| Crystal | Space group | Case | Functional | Remark | Result | observed |
|---|---|---|---|---|---|---|
| Pb2FeTaO6 | No. 225 | +3% [111] uniaxial strain | r²SCAN | not the ground state | maximum local spin moment 3.972 Bohr magnetons; E_strain 8.138 meV/atom; axial stress under uniaxial loading (tensile positive) 6.707 GPa | unstrained Pb2FeTaO6 (alloy, R3m): ordered moment 3.08 μB (for Fe, 10 K, neutron powder diffraction) |
| RbK2Mn2F7 | No. 139 | - | PBE0 | not the ground state | maximum local spin moment 4.255 Bohr magnetons | - |
| K2Ti6V2O17 | No. 12 | - | r²SCAN | - | maximum local spin moment 0.990 Bohr magnetons | - |
| KNiO2 | No. 122 | - | LDA | - | maximum local spin moment 1.145 Bohr magnetons | - |
| La6Mn23C | No. 225 | - | PBE | - | maximum local spin moment 2.820 Bohr magnetons | - |
| V7Os6C8 | No. 175 | - | PBE | - | maximum local spin moment 0.000 Bohr magnetons | - |
| RbVBr3 | No. 194 | lattice parameters set to RbVCl3 values | PBEsol | doubtful: the run may have ended in a false, metastable or unconverged electronic or spin state | maximum local spin moment 2.106 Bohr magnetons | unstrained RbVBr3 (P63/mmc): ordered moment 1.53 μB (for V, neutron diffraction) |
| TiVS4 | - | 2D sheet | LDA | doubtful | maximum local spin moment 0.001 Bohr magnetons | - |
| Cu2FeTiSe4 | No. 121 | - | r²SCAN | - | maximum local spin moment 3.294 Bohr magnetons; density of states within about 0.4 eV of the Fermi energy 0.298 states/eV per atom | - |
| Mn2SSe | No. 99 | (001) in-plane biaxial strain of +1.5% | LDA | - | maximum local spin moment 3.729 Bohr magnetons | - |
| K2BaV4O12 | No. 82 | - | PBE+U | - | maximum local spin moment 0.000 Bohr magnetons | - |
| MnFe2Al | No. 139 | at 12 gigapascals | LDA | - | maximum local spin moment 1.935 Bohr magnetons | - |
| VCr2AlO6 | No. 146 | ε_biax = +2% in the (0001) plane, all other strains zero | r²SCAN+rVV10 | not the ground state | maximum local spin moment 2.519 Bohr magnetons | - |
| YNi4In8 | No. 139 | - | PBE | - | maximum local spin moment 0.000 Bohr magnetons | - |
| MgMnOSe | No. 6 | (010) in-plane biaxial strain of +1% | PBE | - | maximum local spin moment 3.900 Bohr magnetons; E_strain 1.301 meV/atom; average in-plane stress (tensile positive) 1.302 GPa | - |
| Sr3RuCrO7 | No. 38 | - | r²SCAN | - | maximum local spin moment 2.630 Bohr magnetons | - |